r2SCAN+rVV10 predicts that CuTi2SbO6 (P21/c) (remark: the magnetic order is undecided) has a largest atom-resolved magnetic moment of 0.15 Bohr magnetons, a magnetisation μ<sub>0M</sub> of 0.02 T and an unsigned degree of spin polarisation at E<sub>F</sub> of 71 %. DFT (r2SCAN) predicts that Ti2RuSi (P31m) has a largest atom-resolved magnetic moment of 0.28 Bohr magnetons and an unsigned degree of spin polarisation at E<sub>F</sub> of 3 %. hybrid DFT (HSE06) gives Sc2RhO5 (Cc) (remark: the magnetic order is undecided) a largest atom-resolved magnetic moment of 0.48 Bohr magnetons, a magnetisation μ<sub>0M</sub> of 0.13 T and an energy by which FM order is favored over the best competing order of 24 meV per magnetic atom. r2SCAN+U predicts that CaCr<sub>2</sub>O<sub>4</sub> (No. 51) has a largest atom-resolved magnetic moment of 2.42 Bohr magnetons, a magnetisation μ<sub>0M</sub> of 0.00 T and an energy by which FM order is favored over the best competing order of -45 meV per magnetic atom. As measured, CaCr2O4 (Pnma) has an ordered moment of 2.88 μB (for Cr, 1.5 K, neutron powder diffraction). DFT (r2SCAN) gives CoFeVO<sub>5</sub> (No. 62) a largest atom-resolved magnetic moment of 3.82 Bohr magnetons, a magnetisation μ<sub>0M</sub> of 0.00 T and an energy by which FM order is favored over the best competing order of -92 meV per magnetic atom. DFT (r2SCAN) gives Mn<sub>3</sub>Pd<sub>4</sub>Te<sub>4</sub> (No. 215) a largest atom-resolved magnetic moment of 4.28 Bohr magnetons, a magnetisation μ<sub>0M</sub> of 0.65 T, an unsigned degree of spin polarisation at E<sub>F</sub> of 57 % and an energy by which FM order is favored over the best competing order of 33 meV per magnetic atom. DFT (r2SCAN) gives Sc<sub>2</sub>Co<sub>3</sub>Ni<sub>5</sub> (No. 166) (remark: the magnetic order is undecided) a largest atom-resolved magnetic moment of 1.99 Bohr magnetons, a magnetisation μ<sub>0M</sub> of 0.00 T, an unsigned degree of spin polarisation at E<sub>F</sub> of 0.00 % and an energy by which FM order is favored over the best competing order of -1 meV per magnetic atom. DFT-PBEsol predicts that CaFeAs<sub>2</sub> (No. 11) has a largest atom-resolved magnetic moment of 1.22 Bohr magnetons, a magnetisation μ<sub>0M</sub> of 0.00 T, an unsigned degree of spin polarisation at E<sub>F</sub> of 0.00 % and an energy by which FM order is favored over the best competing order of -19 meV per magnetic atom. DFT (r2SCAN) predicts that Mg<sub>2</sub>MnNi<sub>3</sub> (No. 166) has a largest atom-resolved magnetic moment of 3.52 Bohr magnetons, a magnetisation μ<sub>0M</sub> of 0.61 T, an unsigned degree of spin polarisation at E<sub>F</sub> of 1 % and an energy by which FM order is favored over the best competing order of 67 meV per magnetic atom. r2SCAN+U+rVV10 gives NiPd<sub>2</sub>F<sub>6</sub> (No. 61) a largest atom-resolved magnetic moment of 1.73 Bohr magnetons, a magnetisation μ<sub>0M</sub> of 0.00 T and an energy by which FM order is favored over the best competing order of -59 meV per magnetic atom. DFT-PBEsol predicts that CoNi (No. 62) has a largest atom-resolved magnetic moment of 1.72 Bohr magnetons, a magnetisation μ<sub>0M</sub> of 1.31 T, an unsigned degree of spin polarisation at E<sub>F</sub> of 72 % and an energy by which FM order is favored over the best competing order of 101 meV per magnetic atom. Experimentally, Co0.5Ni0.5 (alloy, Fm-3m) has a saturation moment per atom of 1.14 μB. Experimentally, CoNi (alloy, Fm-3m) has an ordered moment of 1.8 μB (for Co, neutron diffuse scattering). revTPSS gives WFe<sub>2</sub>CoP<sub>2</sub> (No. 31) a largest atom-resolved magnetic moment of 1.50 Bohr magnetons, a magnetisation μ<sub>0M</sub> of 0.26 T, an unsigned degree of spin polarisation at E<sub>F</sub> of 20 % and an energy by which FM order is favored over the best competing order of 12 meV per magnetic atom. DFT (r2SCAN) predicts that Mn<sub>2</sub>CoBe (No. 136) has a largest atom-resolved magnetic moment of 3.34 Bohr magnetons, a magnetisation μ<sub>0M</sub> of 0.00 T, an unsigned degree of spin polarisation at E<sub>F</sub> of 0.00 % and an energy by which FM order is favored over the best competing order of -162 meV per magnetic atom. r2SCAN+U predicts that Ca<sub>3</sub>Co<sub>2</sub>O<sub>5</sub> (No. 31) has a largest atom-resolved magnetic moment of 2.48 Bohr magnetons, a magnetisation μ<sub>0M</sub> of 0.00 T and an energy by which FM order is favored over the best competing order of -40 meV per magnetic atom. DFT (r2SCAN) gives CaVN<sub>2</sub> (No. 166) a largest atom-resolved magnetic moment of 0.84 Bohr magnetons, a magnetisation μ<sub>0M</sub> of 0.00 T, an unsigned degree of spin polarisation at E<sub>F</sub> of 0.00 % and an energy by which FM order is favored over the best competing order of -20 meV per magnetic atom. r2SCAN+U predicts that Cr2Si5O12 (C2) has a largest atom-resolved magnetic moment of 2.86 Bohr magnetons, a magnetisation μ<sub>0M</sub> of 0.00 T and an energy by which FM order is favored over the best competing order of -256 meV per magnetic atom.